Computed values

Ti3Mo5 in P4/mmm, +2.4% biaxial strain in the (110) plane, other dimensions held by r2SCAN+SOC → density of states within about 0.2 eV of the Fermi level 1.138 states/eV per atom, energy relative to the unstrained cell 22.34 meV/atom, mean in-plane stress, positive in tension 8.755 GPa
Sr₂TiPbO₆ in R3̄ by QSGW → computed band gap 4.46 eV
Cr₂OTeBr₂ in Pmmn, at 1 GPa by r2SCAN+rVV10 → magnetic moment 1.05 μB/atom
C16H11ClO in P1, -1% biaxial strain in the (001) plane by HSE06+D3(BJ) → computed band gap 3.04 eV
HfNbS3Te in P3m1, -0.75% uniaxial strain along [1-100] by rev-vdW-DF2 (remark: doubtful) → density of states within about 0.2 eV of the Fermi level 0.590 states/eV per atom
Ta₂NbN₃ in P6̄, -1.5% biaxial strain in the (0001) plane by PET-OMat-S (machine-learned potential) → energy relative to the unstrained cell 10.79 meV/atom, mean in-plane stress, positive in tension -10.02 GPa
Ta4Mn in I4/m, on the lattice of Ta4Mo by DFT-r2SCAN → mean distance to the nearest neighbour 2.735 Å, mean distance from the Mn site to its 8 nearest neighbours 2.735 Å
rhombohedral BiAlO₃, -1% biaxial strain in the (10-10) plane by DFT-r2SCAN (remark: doubtful) → hole mass (harmonic mean over directions) 1.587 m_e
AgCo₂GaTe₄ in I4̄2m by DFT-r2SCAN (remark: not the ground state; doubtful) → density of states within about 0.2 eV of the Fermi level 0.811 states/eV per atom
Ba₂AlSnAs in P2₁/m by DFT-r2SCAN → mean distance from the Al site to its first shell of neighbours 2.375 Å
Mn₃S₂Se in P6₃mc by DFT-r2SCAN → volume 23.6 Å³/atom
ordered SnHgSe₀.₅Te₁.₅ in C2/m by DFT-PBEsol → formation energy -0.21 eV/atom
Na₃Cu₃P₂S₈ in P1 by PET-OMat-S (machine-learned potential) → shear modulus (Hill average) 14.12 GPa, Young's modulus (Hill average) 38.13 GPa, Poisson's ratio (Hill average) 0.350, longitudinal speed of sound in a polycrystal 4.595 km/s, transverse speed of sound in a polycrystal 2.206 km/s, elastic Debye temperature 269.1 K
Lu₃O₄I in P4/mmm, on the lattice of Lu3O4At by DD-PBE0 → computed band gap 3.06 eV
CdCrF₆ in R3̄ by HISS → volume 14.8 Å³/atom [expt.: volume 13.42 Å³/atom (diffraction)]
BeHgSiSe4 in I-4 by PET-OMAD-S (machine-learned potential) → shear modulus (Hill average) 26.10 GPa, Young's modulus (Hill average) 65.42 GPa, elastic constant C11 65.88 GPa, elastic constant C12 30.22 GPa, elastic constant C13 34.22 GPa, elastic constant C33 69.43 GPa